Simulation summary

When unstrained NbRh3 (Pm-3m) is measured, the volume is 14.34 Å³/atom (diffraction). r²SCAN gives NbRh3 [#221] (biaxial ε_∥ = -1.5%, (110) plane) a volume of 14.2 Å³ per atom.
SCAN+rVV10 predicts that Te4AsP3Se2 [Cm] has a calculated band-gap energy of 0.36 eV.
r²SCAN+rVV10 predicts that RuCo4Al5 [#123] has a volume of 11.6 Å³ per atom.
When NiS (R3m) is measured, the highest zone-centre phonon is 370 cm⁻¹ (Raman). HSEsol predicts that alpha-NiS (remark: without LO-TO splitting) has a maximum zone-center phonon frequency (no LO-TO splitting) of 295 cm-1.